Calculated properties

## ordered GaSe0.5S0.5, 2D sheet, under an in-plane biaxial strain of +1%
HSE06@PBE results
remark: doubtful
ionization potential: 6.58 eV

## HfSnSSe3 [P3m1, no. 156], (0001) in-plane biaxial strain of +1.5%
HSE06@PBE results
computed minimum direct band gap: 1.769 eV

## 3C-silicon carbide, (001) in-plane biaxial strain of -1%
PBE+D3 results
strain energy Es: 2.914 meV per atom
mean in-plane stress (negative in compression): -4.481 GPa

## hexagonal close-packed rhodium metal
GFN1-xTB (tight binding) results
remark: without LO-TO splitting
highest optical phonon frequency at Γ: 181 cm^-1

## ordered Ga0.5Al0.5N [P3m1, no. 156]
PBE results
crystal density: 4.621 g/cm^3
average nearest-neighbour interatomic distance: 1.922 angstrom
lattice parameter a: 3.172 angstrom
lattice constant c: 5.143 angstrom
minimum distance from Ga to any other atom: 1.951 angstrom

## LuTaO4 [P-4m2]
PBE results
cell volume per atom: 11.4 Å^3/atom
expt.: LuTaO4 (P2/c): volume = 11.92 Å³/atom (diffraction)

## sodium iodide [Fm-3m, no. 225], uniaxial strain ε = -1.5% along [111]
PBEsol results
me*: 0.26 m₀

## ordered Hg0.5Cd0.5Se [P3m1, no. 156]
PBE results
cell volume per atom: 31.0 Å^3/atom

## CoNiO2 [Fd-3m, no. 227]
PW91 results
remark: doubtful
density of states within about 0.4 eV of the Fermi energy: 1.169 states/eV per atom

## TiGeO4 [F-43m, no. 216], under 1.5 GPa pressure
PBEsol results
remark: without LO-TO splitting
highest optical phonon frequency at Γ: 1057 cm^-1

## ordered Cd0.25Zn0.75O [Pm, no. 6], uniaxial strain ε = +1% along [010]
PBEsol results
lattice parameter a: 5.354 angstrom
unit-cell parameter b: 3.333 angstrom
lattice constant c: 5.777 angstrom
crystal density: 6.001 g/cm^3
average nearest-neighbour interatomic distance: 1.992 angstrom
minimum first-shell distance around Cd: 2.154 angstrom

## TaZn2 [P63/mmc, no. 194], (0001) in-plane biaxial strain of +2%
PBE results
cell volume per atom: 15.4 Å^3/atom

## LaHO2 [P21/m, no. 11], (001) in-plane biaxial strain of -3%
PBEsol results
computed bandgap energy: 3.94 eV

## Mg6Zn2GaN [P4/mmm, no. 123]
PBE results
cell volume per atom: 20.8 Å^3/atom

## Cu2GaAlO4 [P2/m]
GW (G0W0 from PBE) results
computed minimum direct band gap: 2.467 eV

## TaNbC2 [P4/mmm]
PBEsol results
remark: without LO-TO splitting
highest optical phonon frequency at Γ: 623 cm^-1

## CoRu [Pm-3m, no. 221], same cell size and shape as CoFe
PBE results
magnetic moment: 0.76 μB per atom

## LiInO2 [I41/amd], +1.2% biaxial strain in the (001) plane
PET-MAD-S 1.6 (machine-learned potential) results
strain energy Es: 2.175 meV per atom
mean in-plane stress (negative in compression): 2.609 GPa

## Ta3S5Te, 2D sheet, under an in-plane biaxial strain of +4%
PBE results
average nearest-neighbour interatomic distance: 2.495 angstrom
thickness d from the bottommost to the topmost atom: 3.366 angstrom
minimum first-shell distance around Ta: 2.385 angstrom
first-shell Ta bond distance (max.): 2.686 angstrom

## ScZnInO4 [R3m, no. 160]
HSE06 results
computed bandgap energy: 3.50 eV

## ZrMoCN [R3m]
r2SCAN results
density of states within about 0.2 eV of the Fermi energy: 0.368 states/eV per atom
mean Fermi velocity ⟨vF⟩: 5.014 10⁵ m/s

## α-Ti [P63/mmc], +1% biaxial strain in the (0001) plane
MACE-MPA-0 (machine-learned potential) results
remark: without LO-TO splitting
highest optical phonon frequency at Γ: 112 cm^-1

## AlInGa4P4As2 [Cm, no. 8]
PBEsol results
lattice parameter a: 6.838 angstrom
unit-cell parameter b: 11.86 angstrom
lattice constant c: 6.838 angstrom
crystal density: 4.415 g/cm^3
average nearest-neighbour interatomic distance: 2.386 angstrom
lattice parameter β (conventional cell): 109.7 deg

## Nb2MoO6 [P42/mnm, no. 136]
PET-OMat-S (machine-learned potential) results
remark: doubtful: it relaxed to a cell whose proportions differ from the given one's by over 8%
Hill shear modulus: 66.42 GPa
VRH-averaged elastic modulus E: 178.3 GPa
elastic stiffness coefficient c11: 234.0 GPa
elastic stiffness coefficient c12: 173.7 GPa
elastic stiffness coefficient c13: 155.8 GPa
elastic stiffness coefficient c33: 259.0 GPa